crystal  symmetry  case  method  remark  result  observed
ScIn$_2$GaN$_4$  No. 12  -  r²SCAN  -  minimum optical phonon frequency ω$_{min}$ at the Γ point (imaginary modes negative) 90.78 cm⁻¹; average high-frequency dielectric constant 8.619; n$_∞$ (orientational average) 2.936  -
ScAlCO  No. 166  -  PBEsol  -  minimum optical phonon frequency ω$_{min}$ at the Γ point (imaginary modes negative) 129.9 cm⁻¹; average lattice thermal conductivity at 300 K 17.08 W/m·K; lattice thermal conductivity perpendicular to the c axis at 300 K 18.45 W/m·K; c-axis phonon thermal conductivity κ$_{ph}$ at T = 300 K 14.34 W/m·K; average κ$_L$ at 300 K (isotopically pure) 17.09 W/m·K  -
Pb$_2$SeTe  No. 166  (0001) biaxial strain, ε = +1.5%  optB88-vdW  -  calculated band gap 0.6 eV  unstrained PbSe0.5Te0.5 (alloy, Fm-3m): band gap 0.3 eV (300 K, optical gap)
PbBi$_2$HfO$_6$  No. 146  -  r²SCAN  -  conduction-band effective mass 0.85 m0  -
Rb$_2$MoCl$_4$Br$_2$  No. 139  -  r²SCAN  -  volume per atom 30 A^3/atom  -
MgPt$_2$In  No. 123  -  HSE06  -  formation energy from the elements -0.8 eV/atom  -
SnPbGe7Si  Cm  -  PBEsol  -  density of states N(E) averaged over approximately E$_F$ ± 0.4 eV 0.099 states/eV per atom; highest Γ-point phonon frequency of the simulation cell 366.0 cm⁻¹; mixing energy relative to Sn$_2$Ge$_7$Si and Pb$_2$Ge$_7$Si in the Cm structure 1.744 meV/atom  -
ScInBiO2  I4mm  -  r²SCAN  without LO-TO splitting  highest-frequency Γ mode without LO–TO splitting 559 cm⁻¹  -